r2SCAN run on cubic Cu2Se (space group Fm-3m) finished: volume per atom = 16.1 Å³ per atom; vs lab value: Cu2Se (F-43m): volume 16.60 Å³/atom (diffraction)
PBE run on gamma-TiCu finished: volume per atom = 14.4 Å³ per atom; vs lab value: volume 14.22 Å³/atom (diffraction)